Computed values

| formula | space group | theory | volume per atom [Å³ per atom] | expt. |
|---|---|---|---|---|
| MnRuRhSb (manganese ruthenium rhodium antimonide) | F4̄3m | DFT-r2SCAN | 15.2 | - |
| CsGaH₂ (cesium gallium hydride) | Cmcm | DFT-r2SCAN | 22.5 | - |
| MgBeGa2Te5 | P1 | DFT-r2SCAN | 30.2 | - |
| ScPd6Be | P4/mmm | DFT-r2SCAN | 14.7 | - |
| TlInGe₂Se₆ | P1 | r2SCAN+rVV10 | 28.0 | - |
| Rb-Au-Tl compound Rb₂Au₃Tl | Pmma | DFT-PBE | 31.2 | volume 28.76 Å³/atom (293 K, diffraction) |
| HfGeS3 | Pnma | r2SCAN+rVV10 | 23.0 | - |
| Cs₇KPdP (cesium potassium palladium phosphide) | Pm | DFT-r2SCAN | 87.0 | - |